rhombohedral In$_4$NAs$_3$ (space group No. 160) / GGA-PBEsol / mean atomic volume 25 A^3/atom
rhombohedral Ca$_3$BN$_2$Br$_3$ (space group No. 155), under biaxial strain of +1% in the (0001) plane / r2SCAN meta-GGA / mean atomic volume 25 A^3/atom
Ga8P5As3 (space group Pm), +0.5% biaxial strain in the (100) plane / PET-OMat-S (machine-learned potential) / mean atomic volume 22 A^3/atom
CsVOF4 (space group Pnma) / PBE+U / mean atomic volume 19 A^3/atom [experiment: volume 17.43 Å³/atom (diffraction)]
rhombohedral Ta$_2$Ti$_2$HfN$_5$ (space group No. 160) / MACE-MPA-0 (machine-learned potential) / mean atomic volume 11 A^3/atom
monoclinic Al$_2$Ga$_2$N$_3$As (space group No. 8), under biaxial strain of +3% in the (010) plane / DFT-LDA / mean atomic volume 14 A^3/atom
hexagonal PbTaS$_2$ (space group No. 194) / GGA-PBE / mean atomic volume 22 A^3/atom
tetragonal Al$_2$NiCo (space group No. 123), P = 16 GPa / MEAM (force field) (remark: doubtful: it relaxed to a cell whose proportions differ from the given one's by over 8%) / mean atomic volume 11 A^3/atom